Calculated properties

corundum-type In2O3 (space group R-3c), (0001) surface, 9.8 Å film; PBE; E_surf 1.03 J/m2
lithium cuprate (Li2CuO2) (space group Immm, no. 71), (010) face, 5.5 Å film; PBEsol; calculated energy band gap 0.00 eV
cupric oxide (CuO) (space group P42/mmc, no. 131), (101) face, 5.0 Å film; vdW-DF2; electron work function 5.96 eV; vs expt.: CuO (C2/c): work function = 5.34 eV (photoelectric threshold of semiconductor, surface possibly not fully clean)
Ti2CN (space group R-3m, no. 166), (10-10) face, 4.3 Å film; r2SCAN (remark: doubtful: it includes the strain energy of another functional's geometry); E_surf 3.57 J/m2
tiemannite (mercury selenide), (110) face, 6.6 Å film; HSE06; calculated energy band gap 1.39 eV; vs expt.: bulk HgSe (F-43m): band gap = 0.0 eV (zero-gap material)
ordered Zr0.5Ti0.5PtTe4 (space group P2/m, no. 10), Bi at the Te position (site 2 of 4), 6.25% Bi; rev-vdW-DF2; DOS within ~0.4 eV of E_F 0.479 states/eV per atom
potassium plumbate (K2PbO3) (space group Cmcm, no. 63); PBE+D3 (remark: doubtful: it includes the strain energy of another functional's geometry); formation enthalpy -1.29 eV atom⁻¹
ZnCu3Mg2 (space group R-3m, no. 166); PBE+D3(BJ) (remark: doubtful: the average over energy may be far from the value at the Fermi level itself, and can even change the other way); DOS within ~0.4 eV of E_F 0.390 states/eV per atom
ordered W0.75Mo0.25Se2 (space group Pmm2, no. 25), P at the Se position (site 3 of 4), 1 in 16; r2SCAN; calculated largest spacing between adjacent energy levels near the Fermi level 0.526 eV; calculated energy gap between occupied and unoccupied states 0.000 eV
NiFeMg2F8 (space group Immm, no. 71); mBJ; maximum atom-resolved spin moment 3.789 Bohr magnetons
NiRuTi2Si2 (space group R-3m, no. 166), neutral antisite Si on the Ni sublattice, 24-atom cell, from the pure elements; LDA; formation enthalpy 1.27 eV
In3P2As (space group I-4m2, no. 119); HSE06; calculated energy band gap 1.01 eV
beta-Sn3N4 (space group P63/m), (0001) surface, 5.2 Å film; r2SCAN; ionization potential (IP) 5.82 eV; vs expt.: Sn3N4 (Fd-3m): ionisation energy = 5.9 eV (film)
Co6NiPtSi8 (space group R3); PBE; mean atomic volume 11.4 Å³/atom
wurtzite InSb (space group P63mc), (11-20) surface, 7.0 Å film; r2SCAN; avg. NN distance r_NN 2.826 Å; extent of the slab's atomic coordinates along the surface normal 5.134 Å; minimum distance between any two atoms 2.807 Å
GeC (space group R-3m), (11-20) surface, 9.8 Å film; PBE; E_surf 1.30 J/m2
GeAsSe, Ga at the Ge position (site 2 of 2) in a sheet, 1 in 8; PBEsol; a-axis length 5.038 Å; cell parameter along the b axis 10.19 Å; thickness between the outermost atoms 3.554 Å; average bond length at the dopant site (4 nearest neighbors) 2.463 Å; ΔA_atom/A_atom 0.183 %
HfO2 (space group Pca21), (100) surface, 10.5 Å film; PBEsol; electron affinity (EA) 2.89 eV; vs expt.: HfO2 (phase not stated): electron affinity = 2.7 eV
In5GaAs6 (space group Cm), (010) surface, 19.5 Å film; PBE; electron affinity (EA) 4.52 eV
PtPd3Ge2Si2 (space group Pm, no. 6); PBE; formation enthalpy -0.49 eV atom⁻¹
Mg5ZnAl4N8 (space group P1); r2SCAN (remark: doubtful); hole eff. mass (directional harmonic avg.) 1.915 m_e
ordered NbMoSe3Te0.5S0.5 (space group P3m1, no. 156); PBE+D3(BJ); mean atomic volume 20.5 Å³/atom
ThY3N4 (space group Pm-3m, no. 221); LDA; DOS within ~0.4 eV of E_F 0.175 states/eV per atom; energy relative to the composition-weighted average of ThN and YN in their Fm-3m forms 4.496 meV atom⁻¹
Cd2MgS2Se (space group Cm, no. 8), Br at the S position (next to 3 Cd and 1 Mg), under -2.4% of biaxial strain in the (11-20) plane (on the ordered crystal's own axes), 1 in 8; PBEsol; substitutional energy 1.03 eV